Calculated properties

- ZnGaTeCl3 (C2/m): DFT (r2SCAN) electronic contribution to the dielectric constant 3.96
- Mg2CoH6 (Fm-3m): DFT (PBEsol) net magnetic moment μ 0.0 Bohr magnetons per atom
- Li2AgGe (R-3m): r2SCAN+rVV10 atomic volume 15 Å3/atom; vs measured: volume 15.20 Å³/atom (150 K, diffraction)
- SrCuSi (P-6m2): isotropic Eliashberg theory in PBEsol superconducting transition temperature from isotropic Eliashberg theory 0.2 K
- NaBiMo2O8 (I-4): r2SCAN, of the electrons alone, at long wavelengths double refraction 0.082, optical refractive index 2.200; vs measured: NaBiMo2O8 (scheelite type, I41/a): refractive index 2.341 (single crystal, at 404.6 nm, along c)
- Zr2TiPt (P42/mmc): DFT (r2SCAN) E_form -0.6 eV per atom
- La3AlCl3 (Pm-3m): isotropic Eliashberg theory in PBEsol superconducting transition temperature from isotropic Eliashberg theory 0.0 K
- Sr2GaSbO6 (I4/m): DFT (r2SCAN) electron density-of-states effective mass 0.30 m_e, effective electron mass m_n* in the direction of lowest mass 0.28 m_e, effective electron mass m_n* in the direction of largest mass 0.32 m_e, splitting between the lowest and next conduction bands at the conduction band minimum 3.95 eV, m*_DOS,h 6.80 m_e, lowest hole effective mass in any crystal direction 1.05 m_e
- CdICl (Pna21): DFT (r2SCAN) net magnetic moment μ 0.0 Bohr magnetons per atom
- RaGaGeH (P3m1): DFT (r2SCAN) net magnetic moment μ 0.0 Bohr magnetons per atom
- Heusler Fe2TiSn: r2SCAN+rVV10 calculated band-gap energy 0.0 eV
- SnNbS2 (P-6m2): DFT (r2SCAN) density 5.42 g/cc, energy relative to the most stable decomposition products 2 meV per atom, cohesive energy (E_coh) 4.88 eV per atom, density of states at the Fermi energy 0.29 per eV per atom; vs measured: SnNbS2 (P63/mmc): density 5.51 g/cm³ (X-ray density, X-ray powder diffraction)